Computed values

When neutral Y_{Nb} in monoclinic yttrium niobate (P2/c, No. 13) (cell size N_atoms = 24) is calculated with PBE0, the calculated widest gap near the Fermi level is 4.857 eV and the calculated gap between filled and empty levels is 0.910 eV. As measured, undoped YNbO4 (monoclinic fergusonite, C2/c) has a band gap of 4.55 eV (powder, UV-vis diffuse reflectance).

When trigonal SnGeSi (P3m1, No. 156) is calculated with TPSS, the density of states within about 0.4 eV of the Fermi level is 0.075 states/eV per atom.

We ran PBE on neutral V_{Al} (site 2 of 2) in hexagonal GaAl₂N₃ (P6₃mc, No. 186) (48-atom supercell, referenced to the pure elements) and found that its formation energy is 8.88 eV.

When a (112̄0) slab of hexagonal ThPd₂H₂ (P6/mmm, No. 191) (thickness t = 4.6 Å) is calculated with r2SCAN, the work function is 4.36 eV.

We ran r²SCAN+D3(BJ) on a nanosheet of α-bismuth telluride (1-layer slab) and found that its mean distance to the nearest neighbour is 3.095 Å, its height between the outermost atoms is 7.552 Å and its lattice constant a is 4.373 Å.

We ran PBEsol on a (111) slab of cubic cobalt (Fm3̄m, No. 225) (thickness t = 12.0 Å) and found that its mean distance to the nearest neighbour is 2.410 Å, its distance between the film's outermost nuclei is 9.940 Å and its shortest distance between two atoms is 2.400 Å.

We ran BLYP+D3(BJ) on a neutral Zn vacancy in Be3ZnO4 (I-42m) (under +0.5% of biaxial strain in the (001) plane, 32-atom cell, from the pure elements) and found that its formation energy is 5.78 eV.

We ran PBE on trigonal GaAlNP (P3m1, No. 156) (remark: doubtful) and found that its elastic constant C44 is 52.32 GPa, its Poisson's ratio (Hill average) is 0.286, its Vickers hardness (empirical estimate) is 8.259 GPa, its longitudinal speed of sound in a polycrystal is 6.928 km/s, its transverse speed of sound in a polycrystal is 3.791 km/s and its elastic Debye temperature is 505.2 K.

We ran rev-vdW-DF2+U on corundum vanadium sesquioxide (R3̄c, No. 167) and found that its largest spin moment on one atom is 1.939 μB. When V2O3 (R-3c) is measured, the ordered moment is 1.2 μB (for V).

We ran LDA on chalcopyrite silver gallium selenide and found that its formation energy is -0.41 eV per atom. In the lab, AgGaSe2 (I-42d) shows a formation enthalpy of -239.4 kJ/mol (298 K, EMF).

When a (101̄0) slab of hexagonal NaSnSb (P6₃mc, No. 186) (thickness t = 3.7 Å) is calculated with rSCAN, the electron affinity is 4.11 eV.

We ran PBEsol on a film with its surfaces parallel to the (110) planes of Al₂Cu (approximately 8 Å thick, with Ru on the outermost Al sites) (remark: doubtful) and found that its density of states within about 0.2 eV of the Fermi level is 0.972 states/eV per atom.

When neutral Pt_{Se} in a sheet of platinum diselenide (supercell of 36 atoms, under platinum-rich conditions) is calculated with PBEsol, the formation energy is 1.70 eV.

We ran PBE+D3(BJ) on a sheet of Ta2MoReS8 (Cm) (1 layer) and found that its cleavage energy is 0.56 J/m².

We ran PBEsol on a neutral Fe-on-Al antisite (next to 8 Al and 2 Fe) in BaFeNiAl9 (P-6m2) (24-atom cell) and found that its mean outward shift of the defect site's first shell of neighbours is -0.042 Å and its largest shift of a host atom is 0.095 Å.

When a nanosheet of monoclinic SnGeSe₂ (P2₁/m, No. 11) (1-layer slab) is calculated with vdW-DF-cx, the calculated band gap is 1.10 eV.

When Cu_{Ni} (site 2 of 2) in orthorhombic ThNi (Pnma, No. 62) (1 of 16 replaced) is calculated with PET-OMat-S (machine-learned potential), the substitution energy is 0.59 eV.

We ran PBE on monoclinic GeSiN₂O (Cm, No. 8) and found that its lattice constant a is 5.678 Å, its lattice constant b is 9.171 Å and its lattice constant c is 5.037 Å.

We ran revPBE on CaMgMn3O8 (Cm) and found that its largest spin moment on one atom is 2.423 μB.

When orthorhombic Al₃InP₂AsSb (Pmm2, No. 25) is calculated with BLYP, the volume is 26.1 Å³ per atom.

When TaNbN2 (P-6m2) is calculated with PBEsol, the density of states within about 0.4 eV of the Fermi level is 0.192 states/eV per atom.

We ran LDA on Nb_{Ti} in monoclinic HfTiCl₈ (P2, No. 3) (1 of 4 replaced) (remark: doubtful: it includes the strain energy of another functional's geometry) and found that its substitution energy is 2.04 eV.

When monoclinic HfZrSnGeO₈ (Pm, No. 6) is calculated with PW91, the calculated band gap is 2.10 eV.

We ran PET-OMAD-S (machine-learned potential) on Pd substituting for Ag (next to 12 Ag) in Ag3Cu2In (P-6m2) (1 in 12) and found that its substitution energy is -0.17 eV.

We ran PBE on a nanosheet of Hf₃S₅Te and found that its ionization potential is 5.84 eV.

We ran PBEsol on a (112̄0) slab of rhombohedral InGaNSb (R3m, No. 160) (thickness t = 9.7 Å) and found that its density of states within about 0.2 eV of the Fermi level is 0.124 states/eV per atom.

When B_{C} in Nb₂AlC MAX phase (P6₃/mmc, No. 194) (12.5% B substitution) is calculated with PBE, the lattice constant a is 3.123 Å, the lattice constant c is 13.96 Å, the mean distance from the doped site to its 6 nearest neighbours is 2.217 Å and the change in volume per atom is 0.552 %.

We ran PBE on the (001) surface of Co2Cu (P2/m) (18.2 Å film) (remark: doubtful: it includes the strain energy of another functional's geometry) and found that its surface energy is 1.92 J/m².

We ran PBEsol on pyrite platinum diphosphide and found that its volume is 15.4 Å³ per atom. In the lab, PtP2 (Pa-3) shows a volume of 15.40 Å³/atom (diffraction).

When a (100) slab of orthorhombic SnSi₂CGe₂ (Imm2, No. 44) (thickness t = 5.4 Å) is calculated with optB88-vdW, the density of states within about 0.2 eV of the Fermi level is 0.312 states/eV per atom.

We ran LDA on Hg_{Ga} in tetragonal GaAlP₂ (P4̄m2, No. 115) (1 of 8 replaced) (remark: doubtful: it includes the strain energy of another functional's geometry) and found that its substitution energy is 1.75 eV.

We ran r2SCAN on Hg_{Al} in orthorhombic InAlPAs (Pmm2, No. 25) (1 of 8 replaced) (remark: doubtful) and found that its substitution energy is 2.30 eV.